| compound | space group | system | method | remark | result | expt. |
|---|---|---|---|---|---|---|
| CO2 phase III | - | pressurized to 2 GPa | HSE06+D3 | - | cell volume per atom 12.9 Å³/atom | CO2 (Pa-3) at ambient pressure: volume 14.82 Å³/atom (150 K, diffraction) |
| TaWO5 | C2/c, No. 15 | - | PBEsol | - | E_f -2.35 eV per atom | - |
| PtCu3Al | Imm2, No. 44 | +1.12% shear, axes [001] and [100] | MACE-MPA-0 (machine-learned potential) | - | elastic strain energy 0.263 meV atom⁻¹; shearing stress 0.573 GPa | - |
| ZrNbMn4 | F-43m, No. 216 | collinear uudd ordering | r2SCAN | doubtful | cell volume per atom 15.2 Å³/atom | - |
| CdTlN3O6 | R3 | - | HSE06 | doubtful | harmonic average of the effective mass of holes over crystal directions 1.444 m_0 | - |
| LiCu2SbSe4 | I-42m, No. 121 | - | r2SCANh | - | cell volume per atom 23.4 Å³/atom | - |
| CuFeBr2I2 | P1, No. 1 | +1% equibiaxial strain in (001) | HSE03 | - | harmonic average of the effective mass of holes over crystal directions 2.311 m_0; highest spin magnetic moment among all atomic sites 3.919 μB | - |
| Ti5Ta | Amm2 | - | r2SCAN | - | E_f 0.06 eV per atom | - |
| VMnIr2 | P4/mmm, No. 123 | - | r2SCAN | doubtful | total magnetic moment per atom 0.48 μ_B/atom | - |
| ordered Ta0.6Nb0.4C | Immm, No. 71 | - | r2SCAN | - | E_f -0.73 eV per atom | - |
| ScCuPb | P-62m | - | r2SCAN | - | lattice parameter along the a axis 6.881 Å; c lattice constant 4.378 Å; crystallographic density Dx 8.761 g/cm³; nearest-neighbor distance averaged over all atoms 2.794 Å; smallest first-neighbour distance of lead 2.701 Å; longest Pb–neighbour distance in the first coordination sphere 2.976 Å | - |
| C14H18Br2At2N2 | P-1, No. 2 | pressurized to 3 GPa | HSE06 | doubtful: the cell isn't fully relaxed | cell volume per atom 10.9 Å³/atom | - |
| TiSeO | P3_1, No. 144 | - | PET-MAD-S 1.6 (machine-learned potential) | - | C44 11.17 GPa; VRH Poisson's ratio 0.213; polycrystalline longitudinal sound velocity 2.932 km s⁻¹; transverse sound velocity vt of the polycrystalline aggregate 1.772 km s⁻¹; elastic-constant Debye temperature TD 201.2 K | - |
| Ni8Al2P | Immm, No. 71 | - | PBEsol+DMFT | - | maximum long-time d-shell magnetic moment in the paramagnetic phase 0.110 μB; max. d-shell μ_inst 1.005 μB; quasiparticle mass enhancement 1/Z 1.417 | - |
| MnNi3Al2 | P4/mmm | - | PBEsol | - | C13 155.9 GPa; C33 202.4 GPa; C44 125.7 GPa; highest spin magnetic moment among all atomic sites 3.417 μB; MCA energy (positive for easy-axis anisotropy) -0.004 meV atom⁻¹; K_MCA (> 0 for an easy axis) -0.058 MJ/m³ | - |
| Mg2ZnBN3 | P6_3/mmc, No. 194 | -1.5% equibiaxial strain in (0001) | MN12-L | - | theoretical VBM–CBM gap 0.96 eV | - |
| NaBeAs | P4/nmm, No. 129 | - | PBE0 | - | theoretical VBM–CBM gap 2.63 eV | - |
| GaBP2 | P3m1, No. 156 | -0.8% equibiaxial strain in (11-20) | r2SCAN | - | lattice parameter along the a axis 3.491 Å; c lattice constant 11.74 Å; crystallographic density Dx 3.797 g/cm³; nearest-neighbor distance averaged over all atoms 2.089 Å; smallest first-neighbour distance of gallium 2.237 Å; longest Ga–neighbour distance in the first coordination sphere 2.326 Å | - |
| FeIr6Cu | P4/mmm, No. 123 | uniaxial strain ∥ [110]: -2.4% | rVV10 | - | density of electronic states g(E) within roughly 0.2 eV on either side of the Fermi level 1.410 states/eV per atom; spin polarization near EF 16.92 %; highest spin magnetic moment among all atomic sites 2.389 μB; elastic strain energy 9.869 meV atom⁻¹; uniaxial stress (+ tensile, − compressive) -9.450 GPa | - |
| rocksalt SiC | - | - | optB88-vdW | doubtful: it includes the strain energy of another functional's geometry | ΔE (vs. R3m phase) 826.1 meV atom⁻¹ | - |
| NiC2N2SeS | Cm, No. 8 | up-up-down spin configuration | LDA+U | - | total magnetic moment per atom 0.10 μ_B/atom | - |
| Ni5InSn2 | R3m, No. 160 | pressurized to 2 GPa | LDA | - | density of electronic states g(E) within roughly 0.2 eV on either side of the Fermi level 0.622 states/eV per atom | - |
| AgAuAl2S4 | P222_1, No. 17 | - | HSE06 | doubtful: it includes the strain energy of another functional's geometry | E_f -0.79 eV per atom | - |
| Nb3MoRu2 | P4/mmm, No. 123 | - | PBEsol | - | G_VRH 78.10 GPa; VRH Young's modulus 212.0 GPa; C11 339.3 GPa; C12 221.2 GPa; C13 181.7 GPa; C33 383.7 GPa | - |